Comparing methods with experiment: volume

KTbGeS4 (P21). Calculations give 25.66 Å³/atom with r2SCAN and 24.87 Å³/atom with r²SCAN+rVV10. Measurements give 25.19 Å³/atom (298 K, diffraction).

K3ScMo3O12 (Pca21). Calculations give 18.33 Å³/atom with r2SCAN. Experiment gives 18.18 Å³/atom (diffraction).

(NH4)2Fe3(P2O7)2·2H2O (P21/c). Calculations give 9.39 Å³/atom with r²SCAN+U+rVV10. In the lab it is 9.66 Å³/atom (173 K, diffraction).

orthorhombic KH2PO4. Calculations give 12.1 Å³/atom with r2SCAN, 12.43 Å³/atom with HSE06, 11.98 Å³/atom with PBEsol, 11.75 Å³/atom with r²SCAN+rVV10 and 12.89 Å³/atom with PBE. In the lab it is 11.85 Å³/atom (diffraction).

CeZnB5O10 (P21/c). Calculations give 9.29 Å³/atom with r²SCAN+U. Measurements give 9.29 Å³/atom (diffraction).

ZrMn6Ge6 (P6/mmm). Calculations give 14.2 Å³/atom with PET-OMat-S (machine-learned potential), 14.14 Å³/atom with r2SCAN, 13.59 Å³/atom with PBEsol and 14.22 Å³/atom with PBE. Measurements give 14.27 Å³/atom (diffraction).

C5H6N2O5 (P-1). Calculations give 9.134 Å³/atom with PET-MAD-S 1.6+D3(BJ) (machine-learned potential), 9.064 Å³/atom with r²SCAN+D3(BJ)-ATM, 9.466 Å³/atom with HSE06+D3(BJ), 8.963 Å³/atom with r²SCAN+D3(BJ) and 8.78 Å³/atom with r²SCAN+rVV10. Experiment gives 9.51 Å³/atom (298 K, diffraction).

SmCuTeS (Pbca). Calculations give 22.72 Å³/atom with r2SCAN. Experiment gives 22.36 Å³/atom (153 K, diffraction).

monoclinic K2TeBr6 (P21/c). Calculations give 33.02 Å³/atom with r²SCAN+rVV10 and 33.94 Å³/atom with HSEsol. Experiment gives 33.61 Å³/atom (diffraction).

C7H11CuI2N2 (C2/m). Calculations give 11.64 Å³/atom with r²SCAN+rVV10. Measurements give 12.62 Å³/atom (296 K, diffraction).

VOCl (Pmmn). Calculations give 18.54 Å³/atom with HSE06, 18.62 Å³/atom with PBE, 16.08 Å³/atom with PBEsol, 18.47 Å³/atom with PBE0 and 15.88 Å³/atom with HSE06+D3. Measurements give 16.44 Å³/atom (diffraction).

C10H10O4 (P21/c). Calculations give 9.34 Å³/atom with r²SCAN+rVV10. In the lab it is 10.31 Å³/atom (293 K, diffraction) and 9.22 Å³/atom (100 K, diffraction).